We ran PET-OMat-S+D3(BJ) (machine-learned potential) on monoclinic In2GaAl2Sb5 (Cm, monoclinic) and found that its enthalpy of formation is -0.04 eV per atom.
When Si-site Bi (site 2 of 2) in monoclinic La2Si2O7 (P2_1/m, monoclinic) (with 12.5% bismuth) is calculated with HSE06@PBE, the calculated largest spacing between adjacent energy levels near the Fermi level is 3.225 eV, the calculated HOMO-LUMO gap is 1.867 eV, the M_tot per cell is 1 Bohr magnetons and the largest atomic spin magnetic moment is 0.184 Bohr magnetons.
We ran DFT (PBE) on the (110) surface of half-Heusler TiCoSb (F-43m) (8.3 Å film) and found that its VBM depth below vacuum is 4.31 eV.
We ran DFT (LDA) on an ultrathin sheet of orthorhombic GeSe (3L) and found that its cleavage energy E_cl is 0.46 J/m².
When a neutral C vacancy in trigonal Y3C2I (P-3m1, trigonal) (24-atom simulation cell, with respect to the elemental phases) is calculated with DFT (PBE), the energy of formation is 1.19 eV.
When Heusler VCo2Al is calculated with DFT (PBEsol), the magnetic moment is 0.50 μ_B/atom. In the lab, VCo2Al (Fm-3m) shows a saturation moment per atom of 0.4875 μB.
We ran SevenNet-l3i5 (machine-learned potential) on a neutral Cr-on-Nb antisite (site 2 of 2) in CrNb3S6 (P6322) (40-atom cell, from the pure elements) and found that its energy of formation is 2.15 eV.
We ran DFT (PBE) on a neutral La vacancy in monoclinic LaYO3 (P2_1/m, monoclinic) (supercell size: 30 atoms) and found that its M_tot per cell is 3 Bohr magnetons and its largest atomic spin magnetic moment is 0.404 Bohr magnetons.
We ran DFT (r2SCAN) on cubic CsMnF3 and found that its largest atomic spin magnetic moment is 4.595 Bohr magnetons. Experiment gives it an ordered moment of 4.77 μB (for Mn, 10 K, neutron powder diffraction).
We ran SevenNet-l3i5 (machine-learned potential) on Cd-site Li in trigonal CdGe2SiTe5 (P3m1, trigonal) (on 1 of 4 sublattice sites) (remark: doubtful: it includes the strain energy of another functional's geometry) and found that its substitution energy is -0.72 eV.
When Mg3SnSe4 (Pm-3m) is calculated with WC, the atomic volume is 22.7 A^3/atom.
When a neutral P-on-As antisite defect (site 4 of 5) in monoclinic Ga2Al5P2As5 (Cm, monoclinic) (42-atom simulation cell, with respect to the elemental phases) is calculated with DFT (PBE), the energy of formation is -0.24 eV.
When an ultrathin sheet of Bi2Sb4Te6Se3 is calculated with PET-OMAD-S (machine-learned potential), the mixing enthalpy ΔH_mix with respect to Bi2Sb4Te9 and Bi2Sb4Se9 in the same 2D structure is 8.370 meV/atom.
When a neutral O vacancy (next to 2 Hf) in tetragonal HfZrO4 (P-4m2, tetragonal) (24-atom simulation cell, with respect to the elemental phases) is calculated with DFT (PBEsol), the energy of formation is 6.29 eV.
We ran DFT (LDA) on CuPt-ordered In2PAs(11-20) surface (8.4 Å thick layer) (remark: doubtful: it includes the strain energy of another functional's geometry) and found that its surface formation energy is 0.70 J/m².
We ran DFT (PBE) on vanadium-site Mo in trigonal V2N3 (P-3m1, trigonal) (on 1 of 14 sublattice sites) and found that its DOS within ~0.4 eV of E_F is 0.453 states/eV per atom.